DFT results

1. AlGaO<sub>3</sub> [R32], Zn substitutional on Al (Zn<sub>Al</sub>), dopant: Zn, 25%: r2SCAN meta-GGA net spin magnetization integrated over the cell 0.999 Bohr magnetons, largest local spin magnetic moment μ<sub>spin</sub> 0.129 Bohr magnetons
2. CoSbO<sub>4</sub> [Imma], (1 1 0)-oriented surface, 4.2 Å thick layer: PET-MAD-S 1.6 (machine-learned potential) surface formation energy 1.18 J/m^2
3. cubic perovskite sodium antimonate: DFT-LDA average DOS within approximately ±0.4 eV of the Fermi level 0.040 states/eV per atom
4. Na2Te [Fm-3m], neutral Li interstitial, 24-atom cell: DFT (PBEsol) largest displacement of a host atom 2.923 Å
5. Ba4Hf3ZrS12 [P-1]: DFT (PBEsol) atomic volume 23.9 Å^3/atom
6. RbO<sub>3</sub>I [R3m]: DFT (PBEsol) atomic volume 18.0 Å^3/atom; vs measured: RbO3I (Pm-3m): volume = 18.47 Å³/atom (diffraction)
7. TaWMoP3 [Cm]: PET-OMAD-S (machine-learned potential) formation energy per atom -0.75 eV atom⁻¹
8. ordered Ga<sub>0.5</sub>Al<sub>0.5</sub>P [R3m], neutral Al on the Ga site (Al<sub>Ga</sub>), 28-atom host supercell, chemical potentials taken from the elemental phases: DFT (PBEsol) E<sub>f</sub> -0.34 eV
9. ordered Sn<sub>0.5</sub>Si<sub>1.5</sub>GeC [P3m1], Ga substitutional on Sn (Ga<sub>Sn</sub>), sublattice concentration 1/4: r2SCAN+SOC average DOS within approximately ±0.4 eV of the Fermi level 0.094 states/eV per atom
10. Sn<sub>3</sub>ZrHf<sub>2</sub>N<sub>8</sub> [P1], neutral Sn vacancy (V<sub>Sn</sub>) (site 3 of 3), 28 atoms/cell: HSE03 (remark: doubtful) theoretical widest DOS gap near the Fermi level E<sub>F</sub> 0.588 eV
11. PdZnAl4 [I422], (100) surface, 6.2 Å film: r2SCAN meta-GGA (remark: doubtful) average DOS within approximately ±0.2 eV of the Fermi level 0.459 states/eV per atom
12. ordered Ge<sub>0.375</sub>Si<sub>0.625</sub> [Pm], neutral Si self-interstitial (Si<sub>i</sub>), 32 atoms/cell: DFT (PBE) largest displacement of a host atom 0.208 Å
13. ordered Mg<sub>0.4</sub>Zn<sub>0.6</sub>Te [R3m]: DFT (PBEsol) theoretical minimum vertical band gap 1.362 eV
14. PtAg<sub>3</sub> [Pm-3m]: DFT (PBE) atomic volume 17.3 Å^3/atom
15. Li [Fm-3m], (110) surface, 7.6 Å film: DFT (PBE) (remark: doubtful: it includes the strain energy of another functional's geometry) surface formation energy 0.52 J/m^2
16. Zn<sub>2</sub>CdS<sub>2</sub>Se [P3m1]: PET-OMat-S+D3(BJ) (machine-learned potential) formation energy per atom -0.70 eV atom⁻¹